First-principles data

orthorhombic Cu2MnGeSe4 [Pmn21, No. 31] / DFT-PBEsol / V/N 22 Å^3/atom
monoclinic CaNb2S6 (calcium niobium sulfide) [C2/m, No. 12] / hybrid DFT (HSE06) / V/N 24 Å^3/atom
monoclinic HfZr5C6 (hafnium zirconium carbide) [C2/m, No. 12], (100) biaxial strain, ε = +0.75% / DFT (r2SCAN) / V/N 13 Å^3/atom
IrPdSi [P4/nmm] / DFT (LDA) / V/N 14 Å^3/atom
Sn5S2Te3 [R-3m] / PET-OMAD-S (machine-learned potential) / V/N 28 Å^3/atom
triclinic C8H6N2O2Te4 [P-1, No. 2], (010) biaxial strain, ε = +1.5% / r²SCAN+D3(BJ) / V/N 15 Å^3/atom
monoclinic CCl3F3Si [C2/m, No. 12] / HSE06+D3 / V/N 22 Å^3/atom; vs experiment: volume 21.24 Å³/atom (diffraction)
tetragonal CaZn2O3 (calcium zinc oxide) [I-4m2, No. 119] / rigid-ion Morse (force field) / V/N 14 Å^3/atom
CaBr2 [Pnma] / DFT (LDA) (remark: doubtful: it relaxed to a cell whose proportions differ from the given one's by over 8%) / V/N 30 Å^3/atom; vs experiment: CaBr2 (Pnnm): volume 32.74 Å³/atom (diffraction)
tetragonal intermetallic Ta3Cr2 [I4/mmm, No. 139], (001) biaxial strain, ε = +3.6% / PET-OMat-S (machine-learned potential) / V/N 16 Å^3/atom
NbCo2Al3 [P4/mmm] / DFT-PBEsol / V/N 13 Å^3/atom
orthorhombic intermetallic Mg5In [Amm2, No. 38] / rMS-RPBEl / V/N 24 Å^3/atom